First-principles data

Q: What does PET-MAD-S 1.6 (machine-learned potential) give for cubic IrW7 (space group #200)?
A: The bulk elastic modulus is 257 GPa.

Task: estimate the HISS result for Zr4GeSi (space group I422).
Answer: electronic density of states near the Fermi level (within about 0.2 eV) 0.372 states/eV per atom

Task: estimate the r2SCAN50 result for orthorhombic AlGaAsSb (space group #25) (at 4.5 GPa).
Answer: calculated VBM–CBM gap 3.06 eV

Q: What does PET-OMAD-S (machine-learned potential) give for cubic ordered MgS0.25Se0.75 (space group #221) (-0.8% uniaxial strain along [110])?
A: The E_strained − E_unstrained is 0.432 meV/atom and the σ (uniaxial, tension positive) is -0.876 GPa.

Q: What does MS0 give for trigonal CdAl (space group #164) (2 + 2 superlattice)?
A: The calculated VBM–CBM gap is 0.00 eV.

Task: estimate the PBEsol+D3(BJ) result for monoclinic CaAsO2Cl (space group #11).
Answer: calculated VBM–CBM gap 3.48 eV

Q: What does LDA give for tetragonal Nb4N5 (space group #87) (-1.6% biaxial strain in the (001) plane)?
A: The calculated VBM–CBM gap is 0.00 eV.

Task: estimate the r2SCAN result for orthorhombic lanthanum tantalate (LaTaO4) (space group #36) (-3% biaxial strain in the (100) plane).
Answer: volume 13.1 A^3/atom
Experiment gives unstrained LaTaO4 (Cmc21) a volume of 13.61 Å³/atom (diffraction).

Task: estimate the PBEsol+DMFT result for orthorhombic Ni3Cu3Pt2 (space group #69).
Answer: long-time d-shell moment in the paramagnet (maximum over sites) 0.408 Bohr magnetons, instantaneous d-shell moment (maximum over sites) 1.042 Bohr magnetons and quasiparticle mass enhancement factor m*/mb 1.946

Q: What does SevenNet-0+D3(BJ) (machine-learned potential) give for monoclinic Al2Sc3YN6 (space group #10)?
A: The lowest ω_opt(Γ) (< 0 if imaginary) is -199.9 1/cm.

Q: What does LC-ωPBE+SOC give for rhombohedral ordered SnS0.25Se0.75 (space group #166) (-2.4% uniaxial strain along [1-100]) (remark: doubtful: the cells may be in different spin or electronic states, so their differences needn't come from the stated change)?
A: The volume is 26.1 A^3/atom.

Q: What does HSE06 give for BaSrLaTaO6 (space group Cm)?
A: The volume is 15.6 A^3/atom.

Q: What does N12 give for zinc-blende HgSe (space group F-43m) (remark: without LO-TO splitting)?
A: The maximum zone-center phonon frequency (no LO-TO splitting) is 117 1/cm.
In the lab, it shows a highest zone-centre phonon of 132 cm⁻¹ (far-infrared reflectivity).

Q: What does HSEsol give for tetragonal GaAuS2 (space group #122)?
A: The calculated VBM–CBM gap is 1.01 eV.

Task: estimate the PET-MAD-S 1.6 (machine-learned potential) result for RhSn (space group P63/mmc).
Answer: volume 19.0 A^3/atom
Experimentally, RhSn (P213) has a volume of 16.90 Å³/atom (diffraction).

Task: estimate the HSE06 result for orthorhombic Hg2Cd3S4Te (space group #44) (at 2 GPa).
Answer: calculated direct band gap 0.789 eV